Simulation summary

A (010) slab of Cu₂GeS₂Se (Imm2) (5.6 Å thick film) was studied in GAM (remark: doubtful: it includes the strain energy of another functional's geometry), where its surface formation energy equals 0.27 J m⁻².

Within r2SCAN, zircon-type yttrium chromate(V) is found to have an average volume per atom of 13.3 Å3/atom. As measured, it has a volume of 13.17 Å³/atom (diffraction).

A (11-20) slab of NiCo₄Fe (P3m1) (4.9 Å thick film) was studied in r2SCAN, where its shortest interatomic contact equals 2.350 angstrom.

The (0001) surface of DyOF (R-3m) (12.6 Å film) was studied in PBEsol+SOC, where its surface formation energy equals 1.09 J m⁻².

Within HISS, the (110) surface of AgAu3Sn (C2/c) (9.1 Å film) is found to have a calculated band gap of 0.00 eV.

Neutral Nb on the Ti site (NbTi) in NbHf₄TiC₆ (P3m1) (48-atom simulation cell, with respect to the elemental phases) was studied in PET-OMAD-S (machine-learned potential), where its E_form equals 0.05 eV.

Within HSE06, Cd₅MgSe₂Te₄ (P3m1) is found to have a calculated largest eigenvalue gap in the neighborhood of the Fermi level of 1.282 eV and a calculated occupied-unoccupied gap of 1.282 eV.

Pt substituting for Cu in orthorhombic CuGeO3 (Pmma) (1 in 6) was studied in TM (remark: not the ground state), where its calculated largest eigenvalue gap in the neighborhood of the Fermi level equals 0.454 eV and its calculated occupied-unoccupied gap equals 0.454 eV. Experimentally, undoped CuGeO3 (orthorhombic chain germanate, Pmma) has a band gap of 3.5 eV (optical absorption).

A (110) slab of Ni₂Pt₂Co₃Fe₃ (P4mm) (3.9 Å thick film) was studied in r2SCAN, where its total magnetic moment per atom equals 1.74 μ_B/atom.

Within PBEsol, a (100)-oriented slab of MoV₂Nb₈ (thickness t ≈ 8 Å (ordered-cell indices), W substitution at the outermost V sites) is found to have an average nearest-neighbor distance of 2.638 angstrom, a height difference Δz between the highest and lowest atoms of 6.219 angstrom and a substituent–host NN distance in the slab of 2.513 angstrom.

Within PBEsol, substitutional Zr on the vanadium site (Zr_V) in Rh₅VSc₂B₂ (P4/mbm) (1/4 substitution) (remark: doubtful) is found to have a ΔE_sub of -1.07 eV.

Within r2SCAN, lutetium scandate (Pnma) is found to have an E_f of -3.83 eV/atom.

A (100) slab of SnAg₂Au (I-4m2) (6.5 Å thick film) was studied in PBEsol, where its electronic density of states near the Fermi level (within about 0.2 eV) equals 0.361 states/eV per atom.

Neutral Co on the Mn site (CoMn) in Ga₃Co₂Mn (P4/mmm) (24-atom simulation cell, with respect to the elemental phases) was studied in r2SCAN (remark: doubtful), where its E_form equals 0.32 eV.

Within PET-OMat-S (machine-learned potential), V₇ScTa₄ (C222₁) (intermediate pair configuration) (remark: doubtful: the cell, or its vacuum, may be too small for this result) is found to have a pair interaction energy E_int (negative values indicate attraction) of -0.285 eV.

The (110) surface of Mg3Y4Ru2 (P2/m) (13.6 Å film) was studied in SG4, where its electronic density of states near the Fermi level (within about 0.2 eV) equals 0.810 states/eV per atom.